First-principles data

mBJ run on GaAl3N4 [P3m1] finished: electron effective mass = 0.32 m_0
r2SCAN run on AgLi [I41/amd] finished: electronic density of states near the Fermi level (within about 0.2 eV) = 0.311 states/eV per atom, mean Fermi velocity ⟨vF⟩ = 9.197 10⁵ m/s
r2SCAN+D3(BJ) run on w-BN finished: electron effective mass = 0.40 m_0
HSE06 run on CsO3Br [R3m] finished: theoretical E_gap = 5.69 eV
r2SCAN run on B1 HfC finished: bulk resistivity at room temperature = 13.1 μΩ cm [measured: resistivity 45 μΩ cm (rock salt)]
r2SCAN run on face-centered cubic Na finished: electron-phonon mass enhancement parameter λ = 0.149, average distance an electron travels between collisions at 300 K = 50.76 nm [measured: Na (Im-3m): electron–phonon coupling constant 0.16 (recommended thermodynamic lambda)]
PBEsol+D3 run on LaOCl [P4/nmm], external pressure of 1.5 GPa finished: atomic volume = 18.4 Å³ per atom [measured: LaOCl (P4/nmm) at ambient pressure: volume 19.46 Å³/atom (diffraction)]
PET-OMat-S (machine-learned potential) run on ReAl2 [P63/mmc] (remark: without LO-TO splitting) finished: highest-frequency Γ mode without LO–TO splitting = 436 cm⁻¹
PET-OMAD-S (machine-learned potential) run on BeAlNi2 [Fm-3m] finished: VRH shear modulus G = 39.40 GPa, E_VRH = 109.7 GPa, max. Γ phonon freq. (computed cell) = 401.4 cm⁻¹, alloy formation enthalpy from the Pm-3m parent compounds BeNi and AlNi = 45.78 meV/atom, polycrystalline Poisson's ratio ν (Hill average) = 0.392
LDA run on cubic BAs [F-43m], -1.2% biaxial strain in the (001) plane finished: electron effective mass = 0.29 m_0
PBEsol run on Cu2O [Pn-3m], external pressure of 8 GPa finished: orientationally averaged effective hole mass (harmonic average) = 0.270 m_0, C11 = 170.9 GPa, C12 = 163.9 GPa, C44 = -5.03 GPa [measured: Cu2O (Pn-3m) at ambient pressure: C11 121 GPa, C44 12.14 GPa (293 K, ultrasonic pulse echo); Cu2O (cuprite, Pn-3m) at ambient pressure: hole mass 0.7 m_e (single crystal, 1.2 K, magneto-absorption up to 32 T with exciton level fit); Cu2O (cuprite, simple cubic, Pn-3m) at ambient pressure: C12 105 GPa (quoted earlier experiment)]
revPBE run on NbMoCN [P3m1] finished: heat of formation = -0.37 eV per atom
PBE+D3(BJ) run on GaBNAs [P-6m2], -0.5% biaxial strain parallel to (0001) finished: bulk elastic modulus = 78 GPa
r2SCAN+rVV10 run on BeZnS2 [R3m] finished: theoretical E_gap = 3.18 eV
revPBE run on NbTiMo2 [Fm-3m] finished: electronic density of states near the Fermi level (within about 0.2 eV) = 1.077 states/eV per atom, mean Fermi velocity ⟨vF⟩ = 5.120 10⁵ m/s
PBEsol run on B2 MgAg [Pm-3m] finished: volumetric mass density = 6.223 g/cm3, average nearest-neighbor distance = 2.840 Å, a-axis length = 3.279 Å, average distance from the Mg site to its 8 nearest neighbors = 2.840 Å [measured: density 6.033 g/cm³ (beta', single crystal, 300 K), a = 3.287 Å (CsCl type (B2))]